First-principles data

Task: estimate the DFT-r2SCAN result for rhombohedral Ba3Be3As2PH3 (R3, #146) ((10-10) in-plane biaxial strain of +2.4%).
Answer: volume 19 Å³/atom

Q: What does DFT-PBEsol give for monoclinic ZrPdGe4 (P2/m, #10)?
A: The volume is 18 Å³/atom.

Task: estimate the DFT-r2SCAN result for monoclinic Zr2PtNi (P21/m, #11).
Answer: volume 18 Å³/atom

Task: estimate the DFT-PBEsol result for tetragonal CoPtNi2Si4 (I4mm, #107) ((001) in-plane biaxial strain of +2.4%).
Answer: volume 12 Å³/atom

Q: What does MS-B86bl give for tetragonal TaNbCo3Al3 (P4mm, #99) ((001) in-plane biaxial strain of +1%)?
A: The volume is 14 Å³/atom.

Q: What does DFT-PBEsol give for FePdB2 (Imma) (spins ferromagnetic)?
A: The volume is 9 Å³/atom.

Task: estimate the PET-OMAD-S (machine-learned potential) result for LuInSe2 (R3m).
Answer: volume 26 Å³/atom

Task: estimate the DFT (LDA) result for tetragonal Ba2ScTaO6 (P4/mmm, #123) (uniaxially strained by -1.5% along [001]).
Answer: volume 13 Å³/atom

Task: estimate the SOGGA result for Cd5ZnSe4Te2 (P3m1).
Answer: volume 29 Å³/atom

Q: What does r2SCAN+D3(BJ) give for C26H10N4Se4 (P-1)?
A: The volume is 12 Å³/atom.

Task: estimate the PET-MAD-S 1.6 (machine-learned potential) result for orthorhombic CsMg2Zn2As3 (Pmmm, #47).
Answer: volume 25 Å³/atom

Q: What does MACE-MPA-0 (machine-learned potential) give for triclinic Cd2SnPbP3As (P1, #1)?
A: The volume is 28 Å³/atom.

Q: What does DFT-r2SCAN give for tetragonal CoAuSn (I4/mmm, #139) (under 6 GPa)?
A: The volume is 16 Å³/atom.

Task: estimate the DFT-HSE06 result for orthorhombic Zr2TaVGe2 (Immm, #71).
Answer: volume 18 Å³/atom

Q: What does DFT-r2SCAN give for orthorhombic Ag2TiS3 (Cmc21, #36)?
A: The volume is 22 Å³/atom.

Q: What does DFT-r2SCAN give for TaSiGe (P3112) (-1.6% uniaxial strain along [0001])?
A: The volume is 15 Å³/atom.

Task: estimate the PET-OMat-S (machine-learned potential) result for monoclinic ScMnTiSi2 (C2/m, #12).
Answer: volume 15 Å³/atom

Q: What does MACE-MPA-0 (machine-learned potential) give for cubic VFeCoGa (F-43m, #216)?
A: The volume is 12 Å³/atom.

Task: estimate the HSE06+D3(BJ) result for monoclinic CH7N7O4 (Pc, #7) ((001) in-plane biaxial strain of -3%).
Answer: volume 9 Å³/atom
In the lab, unstrained CH7N7O4 (Pc) shows a volume of 9.59 Å³/atom (293 K, diffraction).

Task: estimate the PET-OMat-S (machine-learned potential) result for rhombohedral ScInGaCoO6 (R3, #146).
Answer: volume 11 Å³/atom

Q: What does rigid-ion Morse (force field) give for tetragonal Sr3Sc2O6 (I4/mmm, #139)?
A: The volume is 15 Å³/atom.

Q: What does optPBE-vdW give for tetragonal Ba2Al7Sn (P-4m2, #115)?
A: The volume is 25 Å³/atom.

Q: What does r2SCAN+rVV10 give for cubic HfRh3B (Pm-3m, #221)?
A: The volume is 14 Å³/atom.

Q: What does BEEF-vdW give for tetragonal PbCdS2 (P4/mmm, #123)?
A: The volume is 25 Å³/atom.